Computed values

| crystal | symmetry | case | theory | remark | volume [Å³ per atom] | measured |
|---|---|---|---|---|---|---|
| SrCu2Si2 | Fmmm, No. 69 | - | PET-OMAD-S (machine-learned potential) | - | 16.8 | SrCu2Si2 (I4/mmm): volume = 17.64 Å³/atom (diffraction) |
| rock-salt TlBr | Fm-3m, No. 225 | - | vdW-DF3-opt1 | - | 35.4 | TlBr (Pm-3m): volume = 31.52 Å³/atom (diffraction) |
| BeAg2SnTe4 | I-42m, No. 121 | - | PBEsol | - | 29.4 | - |
| A15 Ti3Pt | - | - | MS2 | - | 15.7 | volume = 15.91 Å³/atom (diffraction) |
| ordered Sn2.5Si0.5C | R3m, No. 160 | - | SG4 | - | 21.5 | - |
| MgTiIr2 | Fm-3m | - | LAK | - | 14.8 | - |
| CdZnTe2 | P-4m2 | - | r²SCAN | - | 31.8 | - |
| B2 CoAl | Pm-3m, No. 221 | - | LDA | - | 10.8 | - |
| Ba2ZnO3 | Immm, No. 71 | - | r²SCAN+rVV10 | - | 17.3 | Ba2ZnO3 (C2/c): volume = 17.36 Å³/atom (diffraction) |
| Sc2S3 | C2/m, No. 12 | -2.25% uniaxial strain along [010] | PET-OMat-S (machine-learned potential) | - | 21.3 | - |
| ScPtCo2 | P4/mmm, No. 123 | at 10 GPa | PBEsol | doubtful: it relaxed to a cell whose proportions differ from the given one's by over 8% | 12.8 | - |
| B2 IrAl | - | +2.25% biaxial strain in the (110) plane | r²SCAN+rVV10 | - | 13.7 | - |
| HBiS2 | C2/m | - | rVV10 | - | 23.9 | - |
| MnF2Cl2 | P2/c, No. 13 | at 4.5 GPa | vdW-DF2 | - | 16.5 | - |
| VW2 | C2/m, No. 12 | - | PBEsol | - | 14.7 | - |
| ordered CdS0.25Te0.75 | I-42m, No. 121 | - | PBEsol | - | 31.5 | - |